[DFT-PBE] ZrTiSn2Se8 (zirconium titanium tin selenide) (P2/m, No. 10), sheet, 2-layer slab: WF = 5.6 eV
[hybrid DFT (HSE06)] orthorhombic perovskite calcium ruthenium trioxide: net magnetic moment μ = 0.4 μ_B/atom
[HSE06@PBE] Zr2GeSiO8 (I-4, No. 82), Ta substitutional on Zr (TaZr) (site 1 of 2), 1 of 4 replaced: calculated largest Eg near the Fermi energy = 4.049 eV, calculated highest occupied to lowest unoccupied eigenvalue gap = 1.813 eV, total spin moment ms of the cell = 1 μ_B, maximum local spin moment = 0.692 μ_B
[DFT (LDA)] (110)-oriented tetragonal lanthanum vanadate surface (I4_1/amd, No. 141), 7.9-Å-thick slab: VBM depth below vacuum = 7.3 eV
[r²SCAN+rVV10] V2MoO8 (vanadium molybdenum oxide) (Cm, No. 8), sheet, 2-layer slab (remark: doubtful): VBM depth below vacuum = 8.8 eV
[rev-vdW-DF2] tetragonal sodium niobate (P4/mbm, No. 127): V/N = 12 Å3/atom; vs experiment: NaNbO3 (Pbcm): volume 11.88 Å³/atom (diffraction)
[r²SCAN+rVV10] Bi3SbSeTe5 (P1, No. 1), Pb substitutional on Bi (PbBi) (next to 1 Se and 5 Te), 1 of 9 replaced (remark: doubtful: it includes the strain energy of another functional's geometry): substitutional energy = 0.1 eV
[DFT (r2SCAN)] NbWMo intermetallic (P3m1, No. 156), neutral W-on-Nb antisite defect (WNb), 27-atom supercell: N(E) within ~0.4 eV of EF = 0.444 states/eV per atom
[PET-MAD-S 1.6 (machine-learned potential)] HgPbSTe (R3m, No. 160): formation energy per atom = -0.3 eV/atom
[PET-MAD-S 1.6 (machine-learned potential)] (001)-oriented B20 osmium monosilicide surface, 7.2-Å-thick slab: specific surface energy = 3.0 J m-2
[PBE+D3] rock salt zinc oxide, Au substitutional on Zn (AuZn), 1 of 16 replaced: total spin moment ms of the cell = 0.969 μ_B, maximum local spin moment = 0.432 μ_B
[DFT-PBE] Ga2AlN2As (P3m1, No. 156), neutral As monovacancy (VAs), 24 atoms per supercell, pure elements as reference (remark: doubtful: it includes the strain energy of another functional's geometry): formation energy E_f = -1.7 eV